[r2SCAN+rVV10] rhombohedral AsPTe4Zr5 (space group #160): electronic density of states near the Fermi level (within about 0.4 eV) = 0.298 states/eV per atom
[DFT-PBEsol] NbWMo5 (space group Fmm2): V/N = 15.6 Å³/atom
[rSCAN] Cu3Au-type Ni3Pt: magnetization M = 0.69 μB per atom [expt.: saturation moment per atom 0.415 μB (Cu3Au type, 0 K, ordered state)]
[DFT-PBEsol] hexagonal MoN3W2 (space group #187), +2% biaxial strain in (0001), no Poisson relaxation: average nearest-neighbour interatomic distance = 2.178 angstrom, minimum first-shell coordination distance d_min of W = 2.153 angstrom, largest W–ligand distance in the first coordination shell = 2.205 angstrom
[MACE-MPA-0+D3(BJ) (machine-learned potential)] rhombohedral magnesium germanium nitride (space group #166), +2% equibiaxial strain in (0001) (remark: without LO-TO splitting): highest optical phonon frequency at Γ = 612 cm⁻¹
[DFT-PBE] rhombohedral CdO2Zn (space group #160): length of lattice vector a = 3.417 angstrom, lattice constant c = 17.17 angstrom, volumetric mass density = 6.019 g/cm^3, average nearest-neighbour interatomic distance = 2.043 angstrom
[DFT-r2SCAN] orthorhombic O8Ru3W (space group #47), +1% equibiaxial strain in (001): electronic density of states near the Fermi level (within about 0.4 eV) = 0.675 states/eV per atom, strain energy Es = 4.059 meV/atom, average of the two in-plane principal stresses (tension taken as positive) = 6.305 GPa
[DFT-r2SCAN] cubic RhRu3 (space group #221) (remark: without LO-TO splitting): highest optical phonon frequency at Γ = 173 cm⁻¹
[HSE06@PBE] hexagonal MoS4Sn (space group #187): computed direct band gap = 1.571 eV
[DFT-PBEsol] calcite-type magnesium carbonate, under 5 GPa pressure: length of lattice vector a = 4.605 angstrom, lattice constant c = 14.55 angstrom, volumetric mass density = 3.144 g/cm^3, average nearest-neighbour interatomic distance = 1.444 angstrom, mean Mg-site bond distance (CN = 6) = 2.065 angstrom [expt.: MgCO3 (R-3c) at ambient pressure: a = 4.635, c = 15.019 Å (297 K, diffraction); MgCO3 (magnesite, R-3c) at ambient pressure: density 3.05 g/cm³ (approximate specific gravity of mineral)]
[PET-OMAD-S (machine-learned potential)] orthorhombic Hf2NbSi4V (space group #47): V/N = 15.7 Å³/atom
[DFT-PBEsol] orthorhombic Cd2Mg3Te8Zn3 (space group #35): conduction-band effective mass = 0.11 m_0
[DFT-PBEsol] orthorhombic O8RuV3 (space group #65): formation energy per atom = -2.11 eV/atom
[GFN1-xTB (tight binding)] monoclinic AlGa3P4 (space group #8), -2% equibiaxial strain in (010): V/N = 21.6 Å³/atom
[DFT-r2SCAN] Sb2SeTe2, nanosheet, biaxial in-plane strain ε = +3% (remark: doubtful): electron affinity χ = 4.99 eV
[DFT (LDA)] sinoite (disilicon dinitride oxide), -1.2% [100] uniaxial strain: computed direct band gap = 5.042 eV
[GFN1-xTB (tight binding)] orthorhombic MoNbSe8W2 (space group #25), -2.25% biaxial strain in (010), no Poisson relaxation: electronic density of states near the Fermi level (within about 0.4 eV) = 0.316 states/eV per atom, strain energy Es = 10.49 meV/atom, average of the two in-plane principal stresses (tension taken as positive) = -4.173 GPa
[DFT-PBEsol] monoclinic Al6Pt6W (space group #8), -3% equibiaxial strain in (001) (remark: doubtful): lattice constant c = 6.708 angstrom, minimum first-shell coordination distance d_min of W = 2.658 angstrom
[DFT-PBEsol] tetragonal LaNaO6Sn2 (space group #123): Hill-averaged shear modulus GH = 79.26 GPa, Young's modulus (Voigt–Reuss–Hill average) = 204.0 GPa, c11 = 300.9 GPa, c12 = 74.39 GPa, c13 = 97.17 GPa
[DFT-PBE] tetragonal CoGa5Hf (space group #123): volumetric mass density = 8.563 g/cm^3, average nearest-neighbour interatomic distance = 2.572 angstrom, length of lattice vector a = 4.146 angstrom, lattice constant c = 6.610 angstrom, mean Hf-site bond distance (CN = 12) = 2.900 angstrom
[vdW-DF-cx] TaWMoAs3 (space group P-6m2): computed energy band gap = 0.00 eV
[DFT-PBEsol] GeSi3C4 (space group P3m1), -1% biaxial strain in the (0001) plane (remark: without LO-TO splitting): highest optical phonon frequency at Γ = 908 cm⁻¹
[PET-OMat-S (machine-learned potential)] antiperovskite CInY3: softest optical mode frequency at q = 0 (negative if unstable) = 96.23 cm⁻¹
[DFT-PBE] Lu3Co11B4 (space group P6/mmm): formation energy per atom = -0.40 eV/atom
[PBE+D3(BJ)] trigonal LiMo3S6 (space group #164), under 3 GPa pressure: electronic density of states near the Fermi level (within about 0.2 eV) = 0.534 states/eV per atom
[DFT-PBEsol] orthorhombic CoPdSi2 (space group #26): computed energy band gap = 0.00 eV
[DFT-PBEsol] monoclinic HgS4Zn3 (space group #6), under 6 GPa pressure: V/N = 19.2 Å³/atom
[DFT-PBE] ZrBrCl (space group P4/nmm): volumetric mass density = 4.946 g/cm^3, average nearest-neighbour interatomic distance = 2.794 angstrom, length of lattice vector a = 4.641 angstrom, lattice constant c = 6.441 angstrom, mean Zr-site bond distance (CN = 8) = 2.828 angstrom
[DFT-PBE] orthorhombic Br3ClCs4 (space group #65), -1.5% biaxial strain in (001), no Poisson relaxation (remark: doubtful): harmonic mean of the directional hole effective masses = 1.621 m_0
[DFT-PBEsol] tetragonal O4TiW (space group #119): V/N = 10.8 Å³/atom
[HSE03] tetragonal O6PbSrZr2 (space group #121), +1.5% equibiaxial strain in (001): computed direct band gap = 4.341 eV
[DFT (LDA)] Ga4TeSeS2 (space group P3m1), +1% biaxial strain in the (0001) plane (remark: doubtful: the gap is so narrow that the bands may be crossed or inverted): computed energy band gap = 0.14 eV